- Si5 Sn3 (Pm), B dopant on a Si site (BSi) (site 10 of 10), 10% B substitution: DFT (r2SCAN) calculated gap between filled and empty levels 0.000 eV
- Pb2SSe (P4mm): rev-vdW-DF2 lattice constant a 4.293 Å, lattice constant c 6.072 Å
- tetragonal ThSbTe (P4/nmm, #129), substitutional Ba on the Th site, on 1 of 8 sublattice sites: DFT-PBEsol substitution energy -0.8 eV
- Cu1 Zn1 (R-3m): MACE-MPA-0 (machine-learned potential) formation energy -0.1 eV per atom; vs observed: Cu1 Zn1 (Pm-3m): formation enthalpy -23.9 kJ/mol, or -0.124 eV/atom
- Al1 Ga4 Sb5 (Cm), neutral Sb vacancy defect (VSb) (site 3 of 5), 30-atom supercell: DFT-PBE (remark: doubtful) net spin moment of the cell 0.333 μB, largest spin moment on one atom 0.031 μB
- Ge2 Hf1 O8 Zr1 (I-4), neutral Zr on the Ge site (ZrGe) (site 2 of 2), 24-atom supercell: DFT (LDA) calculated widest gap near the Fermi level 3.880 eV, calculated gap between filled and empty levels 3.880 eV
- Ga1 Mg1 O4 Sc1 (R3m): DFT-PBE (remark: doubtful: it includes the strain energy of another functional's geometry) formation energy -2.7 eV per atom
- CsRb2Sn3I9 (P-3m1): DFT-PBE formation energy -1.0 eV per atom